{"compound": "SnBi2SrO6", "space_group": "R3", "system": "at 4 GPa", "method": "r2SCAN+D3(BJ)", "lowest Γ-point phonon frequency excluding acoustic modes (imaginary reported as negative) [cm⁻¹]": 84.68, "average ε∞": 5.239, "long-wavelength index of refraction (isotropic average)": 2.289, "optical anisotropy Δn (ne − no)": -0.090}
{"compound": "ZnMg5Te6", "space_group": "P-31m", "system": "+2% uniaxial strain along [0001]", "method": "r2SCAN+rVV10", "average volume per atom [Å^3/atom]": 25.9}
{"compound": "VZrSb", "space_group": "I4/mmm", "method": "r2SCAN+D3(BJ)-ATM", "density of states within about 0.2 eV of the Fermi energy [states/eV per atom]": 0.567}
{"compound": "Be2Sn2P3Sb", "space_group": "C2", "method": "HSE", "computed VBM–CBM gap [eV]": 0.97}
{"compound": "Au4HfSi", "space_group": "Cmmm", "method": "r²SCAN", "density of states within about 0.2 eV of the Fermi energy [states/eV per atom]": 0.198, "orientationally averaged unscreened plasma frequency [eV]": 4.042, "ρ × λ (directional average) [10⁻¹⁶ Ω m²]": 23.54}
{"compound": "1T-PdSe2", "space_group": "P-3m1", "system": "at 5 GPa", "method": "HSE12s", "average volume per atom [Å^3/atom]": 18.5, "lab value": "PdSe2 (Pbca) at ambient pressure: volume 21.20 Å³/atom (diffraction)"}
{"compound": "TiZnF6", "space_group": "Fm-3m", "method": "HSE06+BSE", "exciton binding energy (lowest direct state) [eV]": 2.705, "lowest bright exciton energy [eV]": 4.512, "n(589 nm) with excitonic effects": 1.612}
{"compound": "CsNa2LaI6", "space_group": "R3", "method": "HSE", "computed lowest direct band-gap energy E_dir [eV]": 4.506}
{"compound": "Rh2TaW3", "space_group": "Fmm2", "method": "PET-MAD-S 1.6 (machine-learned potential)", "remark": "without LO-TO splitting", "highest phonon wavenumber at q = 0 (without LO–TO splitting) [cm⁻¹]": 340}
{"compound": "Zn2SeTe", "space_group": "P3m1", "system": "at 2 GPa", "method": "Stillinger-Weber (force field)", "lowest Γ-point phonon frequency excluding acoustic modes (imaginary reported as negative) [cm⁻¹]": 31.00}
{"compound": "La3As2Bi", "space_group": "P-3m1", "method": "GGA-PBEsol", "density of states within about 0.2 eV of the Fermi energy [states/eV per atom]": 0.219, "VRH shear modulus G [GPa]": 35.06, "Young's modulus (Voigt–Reuss–Hill average) [GPa]": 89.02, "elastic stiffness c11 [GPa]": 106.7, "elastic stiffness c12 [GPa]": 35.07, "elastic stiffness c13 [GPa]": 50.06}
{"compound": "Cs3RbAuI2Cl", "space_group": "Pm", "method": "GGA-PBEsol", "average volume per atom [Å^3/atom]": 47.4}
{"compound": "Mo2O3", "space_group": "R-3c", "method": "DFT-LDA", "density of states within about 0.4 eV of the Fermi energy [states/eV per atom]": 0.177}
{"compound": "AlCd2Ca3", "space_group": "P4/mmm", "system": "on the lattice of Ca3Mg2Al", "method": "rev-vdW-DF2", "density of states within about 0.2 eV of the Fermi energy [states/eV per atom]": 0.606}
{"compound": "HgNaRb2F6", "space_group": "Fm-3m", "system": "on the lattice of Rb2NaZnF6", "method": "optPBE-vdW", "computed VBM–CBM gap [eV]": 0.00}
{"compound": "Zn2MgO3", "space_group": "I-4m2", "system": "-1.5% biaxial strain in the (110) plane", "method": "mBJ", "computed lowest direct band-gap energy E_dir [eV]": 3.254, "lab value": "Zn2MgO3 (alloy, P63mc): band gap 3.99 eV (film, optical transmission)"}
{"compound": "PdPtNi2GeSi", "space_group": "P4mm", "system": "-2.4% uniaxial strain along [110]", "method": "HSE", "computed VBM–CBM gap [eV]": 0.00}
{"compound": "tetragonal BaO2", "space_group": "I4/mmm", "method": "OFR2", "average volume per atom [Å^3/atom]": 16.1, "lab value": "volume 16.33 Å³/atom (diffraction)"}
{"compound": "AlCuNiNb", "space_group": "F-43m", "method": "HSE", "computed VBM–CBM gap [eV]": 0.00}
{"compound": "GeSi5C2", "space_group": "R3m", "method": "HSE12s", "computed VBM–CBM gap [eV]": 0.00}
{"compound": "V2MoB6", "space_group": "P6/mmm", "method": "MS2", "density of states within about 0.2 eV of the Fermi energy [states/eV per atom]": 0.382}
{"compound": "HPbSeCl", "space_group": "C2/m", "system": "+3% biaxial strain in the (001) plane, other dimensions held", "method": "rVV10", "lowest Γ-point phonon frequency excluding acoustic modes (imaginary reported as negative) [cm⁻¹]": 27.68}
{"compound": "Al3PtTi2", "space_group": "R-3m", "method": "HSE", "E_f [eV atom⁻¹]": -0.73}
{"compound": "Sn2LaMg", "space_group": "P4/mmm", "method": "optB88-vdW", "remark": "doubtful", "average Fermi velocity [10⁵ m/s]": 6.338}
{"compound": "CuSrAs", "space_group": "P6_3/mmc", "method": "r²SCAN", "elastic stiffness c44 [GPa]": 39.13, "ν (Hill average)": 0.211, "vL (polycrystal) [km s⁻¹]": 4.742, "aggregate shear-wave velocity VS [km s⁻¹]": 2.869, "Debye temperature from elastic constants [K]": 335.1}
{"compound": "Ba2CoZnO2Se2", "space_group": "P3m1", "system": "on the lattice of Sr2CoZnO2Se2", "method": "r²SCAN", "computed VBM–CBM gap [eV]": 0.94}
{"compound": "WSi", "space_group": "P2_13", "system": "on the lattice of CrSi", "method": "MACE-MPA-0 (machine-learned potential)", "remark": "without LO-TO splitting", "highest phonon wavenumber at q = 0 (without LO–TO splitting) [cm⁻¹]": 507}
{"compound": "MgTiCuZn", "space_group": "F-43m", "system": "at 15 GPa", "method": "r²SCAN", "average volume per atom [Å^3/atom]": 13.4}
{"compound": "CdMg4SSe4", "space_group": "Imm2", "method": "r2SCAN+D3(BJ)", "effective mass of electrons [mₑ]": 0.22}
{"compound": "K4FrBr5", "space_group": "Immm", "method": "GGA-PBEsol", "bulk modulus K [GPa]": 14}
{"compound": "Mn3Al2Nb", "space_group": "P4/mmm", "system": "on the lattice of HfAl2Mn3", "method": "LDA (VWN)", "remark": "doubtful: the result may owe much to the strain of another method's geometry", "highest spin moment of any atom [μB]": 2.703}
{"compound": "AlGaB3N5", "space_group": "R3m", "system": "at 20 GPa", "method": "HSE06+BSE", "exciton binding energy (lowest direct state) [eV]": 0.540, "lowest bright exciton energy [eV]": 4.141, "n(589 nm) with excitonic effects": 2.166}